Crystal & Symmetry & System & Method & Remark & Result & experiment \\
\hline
BN (boron nitride) & No. 216 & -1% biaxial strain parallel to (001) & PBE & - & volume 5.9 Å^3/atom & unstrained BN (F-43m): volume = 5.91 Å³/atom (diffraction) \\
SnO2 (tin(IV) oxide) & No. 60 & in the unit cell of PbO2 & PBEsol & - & Debye temperature ΘD from the average sound velocity 445.6 K & unstrained SnO2 (rutile, P42/mnm): Debye temperature = 563 K \\
Ag3In3SnSb & Pm & - & PBE & - & heat of formation 0.03 eV/atom & - \\
Ir3CuAl12 & No. 25 & at 2.5 GPa & PET-OMat-S (machine-learned potential) & - & volume 15.3 Å^3/atom & - \\
NbTi3O8 & No. 21 & +1% biaxial strain parallel to (001) & PBE & - & a-axis length 5.520 Å; unit-cell parameter b 9.822 Å; length of lattice vector c 5.405 Å; calculated density 4.131 g/cm3; avg. NN distance rNN 1.972 Å; shortest O–neighbor distance in the first coordination shell 1.951 Å & - \\
ordered CdSe0.5Te0.5 & No. 160 & - & PET-OMAD-S (machine-learned potential) & - & modulus of rigidity (Hill average) 13.72 GPa; Young's modulus (Voigt–Reuss–Hill average) 37.33 GPa; structural energy difference relative to the P-4m2 form 4.25 meV per atom & - \\
TiNb4C2N3 & R-3m & at 5 GPa & r²SCAN & - & electronic density of states near the Fermi level (within about 0.2 eV) 0.375 states/eV per atom & - \\
HfPtS4 & No. 10 & +1% biaxial strain parallel to (100) & HSE06 & - & calculated electronic band gap 1.26 eV & - \\
K4SbVO6 & No. 143 & - & HSEsol & - & calculated smallest valence-to-conduction band gap at the same k-point 2.853 eV & - \\
ordered ZnS0.8Se0.2 & No. 160 & +1% uniaxial deformation along [1-100] & PBEsol & - & reciprocal of the direction-averaged inverse hole effective mass 0.386 m_0; elastic strain energy 0.434 meV per atom; axial stress under uniaxial loading (tensile positive) 0.884 GPa & - \\
HfNbTi2Si4 & Pmmm & - & PBEsol & - & a-axis length 3.621 Å; unit-cell parameter b 4.431 Å; length of lattice vector c 7.583 Å; calculated density 6.545 g/cm3; avg. NN distance rNN 2.608 Å; shortest Hf–neighbor distance in the first coordination shell 2.673 Å & - \\
BaGe (barium monogermanide) & No. 194 & initially NiAs-type & LDA & - & heat of formation -0.09 eV/atom & - \\
ordered Ga1.5Al0.5O3 & No. 8 & +2.4% uniaxial deformation along [100] & PBEsol & doubtful & reciprocal of the direction-averaged inverse hole effective mass 3.362 m_0 & - \\
Fe4CoGeC2 & No. 140 & - & PBE & - & net magnetization 0.60 μB per atom & - \\
GeSi2N4 & No. 160 & +3.6% biaxial strain parallel to (11-20) & GFN1-xTB (tight binding) & - & elastic strain energy 34.40 meV per atom; mean in-plane stress σ∥ (positive = tensile) 15.18 GPa & - \\
BaSnS3 & No. 194 & - & PET-OMat-S (machine-learned potential) & - & volume 26.8 Å^3/atom & - \\
ThGa2 & No. 191 & -1.5% biaxial strain parallel to (0001) & PBEsol & - & strain perpendicular to the (0001) plane 1.544 % & - \\
NbVO5 & Cm & -1.5% biaxial strain in the (001) plane & PBE & doubtful & reciprocal of the direction-averaged inverse hole effective mass 2.465 m_0 & - \\
Ba2VSi2O8 & P4bm & - & PBE+U & - & volume 15.1 Å^3/atom & volume = 14.53 Å³/atom (diffraction) \\
hcp germanium & - & - & PBE & doubtful & ⟨vF⟩ 12.88 10⁵ m/s & - \\
C36 NbCo2 & P63/mmc & at 20 GPa & LDA & - & electronic density of states near the Fermi level (within about 0.4 eV) 1.381 states/eV per atom & - \\
Mg3Al & No. 221 & - & MACE-MPA-0 (machine-learned potential) & - & aggregate compressional wave velocity VP 6.204 km/s; speed of sound (shear waves, polycrystal) 3.325 km/s; Debye temperature ΘD from the average sound velocity 400.9 K & - \\
NiAgCuIn & No. 47 & - & LAK & - & calculated electronic band gap 0.00 eV & - \\
PbSiGe2 & No. 115 & +1% uniaxial deformation along [110] & rSCAN & doubtful & electronic density of states near the Fermi level (within about 0.2 eV) 0.052 states/eV per atom & - \\
K3Li3PAs & R3m & - & PET-MAD-S 1.6 (machine-learned potential) & - & K0 19 GPa & - \\
ordered Sr0.5Ca0.5Cd2As2 & No. 12 & - & r²SCAN & - & calculated density 5.809 g/cm3; avg. NN distance rNN 2.791 Å; a-axis length 16.55 Å; unit-cell parameter b 4.447 Å; length of lattice vector c 7.693 Å; conventional-cell β 117.7 degrees & - \\
PtSi & P63mc & - & r²SCAN & - & aggregate compressional wave velocity VP 3.676 km/s; speed of sound (shear waves, polycrystal) 1.070 km/s; Debye temperature ΘD from the average sound velocity 135.7 K & - \\
Hf2Zr5N7 & No. 166 & - & SevenNet-0 (machine-learned potential) & - & minimum optical phonon frequency ω_min at the Γ point (imaginary modes negative) 59.02 cm-1 & - \\
Ca2SnPBr3 & No. 123 & +0.75% uniaxial deformation along [100] & SevenNet-l3i5 (machine-learned potential) & - & elastic strain energy 0.340 meV per atom; axial stress under uniaxial loading (tensile positive) 0.485 GPa & - \\
Ge2CO6 & No. 21 & - & PBE & - & heat of formation -1.22 eV/atom & - \\
ordered YTa0.5Nb0.5O4 & No. 5 & -1.5% biaxial strain parallel to (100) & PBEsol & - & largest O–ligand distance in the first coordination shell 1.944 Å; strain perpendicular to the (100) plane 1.050 % & - \\
delafossite copper indium oxide & - & +2.25% biaxial (11-20) strain at constant perpendicular cell length & PET-OMAD-S (machine-learned potential) & - & elastic strain energy 14.02 meV per atom; mean in-plane stress σ∥ (positive = tensile) 6.976 GPa & - \\